{"compound": "AlAs2Zr6", "system": "(10-10) thin film, about 13 Å thick (on the ordered crystal's own axes)", "method": "r²SCAN", "density of states within about 0.2 eV of the Fermi level [states/eV per atom]": 0.924}
{"compound": "BiFeSc4 (001)", "space_group": "C2/c, No. 15", "system": "7.7 Å film", "method": "HSE06", "density of states within about 0.2 eV of the Fermi level [states/eV per atom]": 0.603}
{"compound": "InNiY", "space_group": "P-62m, No. 189", "method": "MACE-MPA-0 (machine-learned potential)", "volume [Å³ per atom]": 20.5}
{"compound": "AlMgZr2", "space_group": "P4/mmm, No. 123", "system": "V_Al^{×}, 36-atom cell, from the pure elements", "method": "r²SCAN", "formation energy [eV]": 3.28}
{"compound": "Al5Mo", "space_group": "R-3c, No. 167", "system": "Zn_Mo, 1 in 8", "method": "MS-PBEl", "density of states within about 0.4 eV of the Fermi level [states/eV per atom]": 0.315}
{"compound": "CN4Nb3V2", "space_group": "P3m1, No. 156", "system": "Bi_Nb (site 1 of 3), 1 in 12", "method": "r²SCAN+SOC", "substitution energy [eV]": 7.81}
{"compound": "CsZn4As3", "space_group": "P4/mmm", "system": "neutral As vacancy (8-fold site), 32-atom cell, from the pure elements", "method": "r²SCAN+SOC", "formation energy [eV]": 1.88}
{"compound": "AgBa2IrN", "space_group": "P4/mmm, No. 123", "system": "B_N, 1 in 6", "method": "r²SCAN+D3(BJ)-ATM+SOC", "remark": "doubtful: it includes the strain energy of another functional's geometry", "substitution energy [eV]": 2.12}
{"compound": "BiMg3O15Ti5", "space_group": "P1, No. 1", "system": "close pair", "method": "HISS", "theoretical widest gap near the Fermi level [eV]": 2.773, "theoretical gap between filled and empty levels [eV]": 2.773}
{"compound": "Cr4Mo3", "space_group": "I4/mmm, No. 139", "method": "PET-OMat-S (machine-learned potential)", "elastic constant C44 [GPa]": 77.95, "Poisson's ratio (Hill average)": 0.314, "longitudinal speed of sound in a polycrystal [km/s]": 6.417, "transverse speed of sound in a polycrystal [km/s]": 3.340, "elastic Debye temperature [K]": 467.7}
{"compound": "Ti2CoCu3Al2", "space_group": "Pm", "system": "Ga substituting for Al (5-fold site), 1 in 8", "method": "r²SCAN", "substitution energy [eV]": 0.13}
{"compound": "ordered Cd0.25Zn0.75O", "space_group": "Pm, No. 6", "system": "Mg_Zn (site 2 of 3), 1 in 12", "experiment": "Cd0.25Zn0.75O (alloy, P63mc): band gap 2.46 eV (film, near-band-edge luminescence)", "method": "HSE12s", "theoretical widest gap near the Fermi level [eV]": 2.409, "theoretical gap between filled and empty levels [eV]": 2.409}
{"compound": "Al4CuInO8", "space_group": "F-43m, No. 216", "system": "F_i^{×}, 28-atom cell, from the pure elements", "method": "SevenNet-l3i5 (machine-learned potential)", "formation energy [eV]": -0.90}
{"compound": "FeRuAl6", "space_group": "Pmn21", "method": "mBJ", "onset of strong absorption (10 per μm) [eV]": 1.052, "reflectance at 589 nm [%]": 48.08, "refractive index at 589 nm": 4.810, "extinction coefficient at 589 nm": 1.817, "refractive index at 193 nm": 1.196, "extinction coefficient at 193 nm": 2.638}
{"compound": "rock-salt ZrN", "space_group": "Fm-3m", "system": "Y substituting for Zr, 1 in 16", "method": "GGA-PBEsol", "remark": "doubtful", "substitution energy [eV]": 0.15}
{"compound": "C2O4Sn", "space_group": "C2/c, No. 15", "system": "B_C, 1 in 12", "method": "LDA", "remark": "doubtful: it includes the strain energy of another functional's geometry", "substitution energy [eV]": -1.14}
{"compound": "BaCaPb", "space_group": "P4/nmm", "system": "(101) surface, 13.3 Å film", "method": "HISS", "electron affinity [eV]": 3.84}
{"compound": "CdHgSe3TeZn2", "space_group": "Pm, No. 6", "method": "PET-MAD-S 1.6 (machine-learned potential)", "volume [Å³ per atom]": 27.3}
{"compound": "NiCuAl", "space_group": "I4mm", "method": "r²SCAN", "density of states within about 0.4 eV of the Fermi level [states/eV per atom]": 0.441}
{"compound": "CoHfNbSi2 (010)", "space_group": "C2/m, No. 12", "system": "7.6 Å film", "method": "HSE06", "work function [eV]": 4.44}
{"compound": "Ca2HgBr6", "space_group": "C2/m", "method": "r²SCAN+D3(BJ)-ATM", "volume [Å³ per atom]": 31.7}
{"compound": "La2O7Si2", "space_group": "C2/m, No. 12", "system": "F_O (site 1 of 3), 1 in 21", "method": "GGA-PBEsol", "remark": "doubtful", "net spin moment of the cell [μB]": 0.485, "largest spin moment on one atom [μB]": 0.042}
{"compound": "P2Pt4Sb4Sr", "space_group": "Cc, No. 9", "method": "r²SCAN", "energy of mixing from SrPt4Sb6 and SrPt4P6 in the C2/c structure [meV/atom]": 50.31}
{"compound": "Mn3Te8V", "system": "neutral vanadium-on-manganese antisite defect in a sheet, 36-atom cell, from the pure elements", "method": "GAM", "remark": "doubtful: it includes the strain energy of another functional's geometry", "formation energy [eV]": -0.02}
{"compound": "CdCu2GeSSe3 (010)", "space_group": "Cm, No. 8", "system": "16.0 Å film", "method": "GGA-PBEsol", "electron affinity [eV]": 4.74}
{"compound": "AlCo2Zr2", "space_group": "Immm, No. 71", "method": "EAM (force field)", "volume [Å³ per atom]": 16.6}
{"compound": "CGaNSc3", "space_group": "P-3m1, No. 164", "method": "mBEEF", "density of states within about 0.4 eV of the Fermi level [states/eV per atom]": 0.523}
{"compound": "FeO6Ta2", "space_group": "C2/m, No. 12", "system": "V_Ta^{×}, 36-atom cell", "method": "r²SCAN", "net spin moment of the cell [μB]": 19, "largest spin moment on one atom [μB]": 4.097}
{"compound": "L12 Ir3Nb", "method": "BLYP", "density of states within about 0.2 eV of the Fermi level [states/eV per atom]": 0.405, "mean Fermi velocity [10⁵ m/s]": 6.254}
{"compound": "ordered Zr0.5Ti0.5Pd", "system": "(110) thin film, about 13 Å thick (on the ordered crystal's own axes), with Ni for the outermost Pd", "method": "GGA-PBEsol", "density of states within about 0.2 eV of the Fermi level [states/eV per atom]": 1.002}
{"compound": "Pt7Cu", "space_group": "Fm-3m", "system": "Ti substituting for Pt (next to 2 Cu and 10 Pt), 1 in 28", "method": "vdW-DF2", "remark": "doubtful: it includes the strain energy of another functional's geometry", "substitution energy [eV]": -3.40}
{"compound": "AlO4W", "space_group": "Cmmm, No. 65", "experiment": "AlO4W (C2/m): volume 9.78 Å³/atom (diffraction)", "method": "r²SCAN", "volume [Å³ per atom]": 9.9}